Calculations on GaAl2PAs2 (space group I-4m2) with GFN1-xTB (tight binding) (remark: without LO-TO splitting) yield a top zone-centre optical mode of 389 cm⁻¹.

With DFT (PBEsol), we obtain for Pb3SnSe4 (space group #166) (remark: without LO-TO splitting) a top zone-centre optical mode of 156 cm⁻¹.

With PET-MAD-S 1.6 (machine-learned potential), we obtain for CdHgZnSe3 (space group P3m1) (remark: without LO-TO splitting) a top zone-centre optical mode of 214 cm⁻¹.

Calculations on Mn2AlB2 MAB phase (+1% biaxial strain parallel to (001)) with DFT (PBEsol) (remark: without LO-TO splitting) yield a top zone-centre optical mode of 899 cm⁻¹.

With PET-OMat-S (machine-learned potential), we obtain for ZrNi2Si2 (space group #139) (remark: without LO-TO splitting) a top zone-centre optical mode of 483 cm⁻¹.

Experiment gives NiSi (Pnma) a highest zone-centre phonon of 398 cm⁻¹ (film, Raman scattering at room temperature). Calculations on ε-FeSi-type NiSi (+2.4% uniaxial strain parallel to [001]) with DFT (r2SCAN) (remark: without LO-TO splitting) yield a top zone-centre optical mode of 392 cm⁻¹.

With DFT (PBEsol), we obtain for TaRh2In (space group #225) (remark: without LO-TO splitting) a top zone-centre optical mode of 185 cm⁻¹.

Calculations on Hf2VS3Se3 (space group #156) with rVV10 (remark: without LO-TO splitting) yield a top zone-centre optical mode of 310 cm⁻¹.

With optB88-vdW, we obtain for CrB-type VB (remark: without LO-TO splitting) a top zone-centre optical mode of 747 cm⁻¹.

Calculations on KTlI2 (space group R3m) (+1.5% uniaxial strain along [11-20]) with DFT (PBEsol) (remark: without LO-TO splitting) yield a top zone-centre optical mode of 109 cm⁻¹.

With rev-vdW-DF2, we obtain for VPd2Au (space group P4/mmm) (+1.5% uniaxial strain along [100]) (remark: without LO-TO splitting) a top zone-centre optical mode of 264 cm⁻¹.

With DFT (PBEsol), we obtain for ordered TaW0.5Mo0.5P2 (space group #156) (remark: without LO-TO splitting) a top zone-centre optical mode of 445 cm⁻¹.

Calculations on c-Hf3N4 (-3% uniaxial strain parallel to [110]) with hybrid DFT (HSE06) (remark: without LO-TO splitting) yield a top zone-centre optical mode of 719 cm⁻¹.

Calculations on LiAuAl2S4 (space group #82) with DFT (PBEsol) (remark: without LO-TO splitting) yield a top zone-centre optical mode of 441 cm⁻¹.

Calculations on HfNbCSb (space group #186) with hybrid DFT (HSE06) (remark: without LO-TO splitting) yield a top zone-centre optical mode of 598 cm⁻¹.

Calculations on POF (space group #33) with rVV10 (remark: without LO-TO splitting) yield a top zone-centre optical mode of 856 cm⁻¹.